Formula  Space group  System  Theory  Calculated E<sub>g</sub> [eV]  experiment
C<sub>8</sub>H<sub>7</sub>SbTe<sub>2</sub>  P2<sub>1</sub>  -1% biaxial strain in the (001) plane  HSE06+D3(BJ)  1.03  -
CeYLi<sub>4</sub>In<sub>2</sub>  P4/mmm  -  PBEsol  0.00  -
K5AgO2Se  P4/mmm  +1% uniaxial strain along [001]  HISS  3.29  -
Ba2BiTaO6  C2/m  -  r2SCAN  2.83  Ba2BiTaO6 (R-3): band gap = 3.2 eV (film, 40 nm, optical absorption)
FeIr<sub>4</sub>Cd<sub>3</sub>  P4/mmm  -  HSE06  0.00  -
calcium scandate  Pnma  +4.5% uniaxial strain along [010]  HSE06  5.20  -
Hf2Si  I4/mcm  -3% uniaxial strain along [100]  PBEsol  0.00  -
ordered Hf₀.₅Ti₀.₅CoB₃  C2/m, #12  at 5 GPa  HSE06  0.00  -
L12 TiPt3  Pm-3m  -1% uniaxial strain along [110]  WC  0.00  -
L12 PtNi<sub>3</sub>  Pm-3m  +3% uniaxial strain along [110], other dimensions held  PBEsol+DMFT  0.00  -
Mg<sub>2</sub>CuInS<sub>4</sub>  I-42m  -  HSE06  2.49  -
WMoCr2C2  Pm  -  r2SCAN  0.00  -
ordered SnS₀.₂₅Se₀.₂₅Te₀.₅  P4/mmm, #123  at the lattice parameters of Ge₄SSeTe₂  HSE06  0.00  -
CoRh6Pt  P4/mmm  -  PBEsol+DMFT  0.00  -
MgAg<sub>2</sub>SiTe<sub>4</sub>  I-42m  -1.5% uniaxial strain along [110]  M08-SO  2.98  -
Co<sub>2</sub>Pd<sub>2</sub>Fe<sub>3</sub>  I4mm  -  PBEsol+DMFT  0.00  -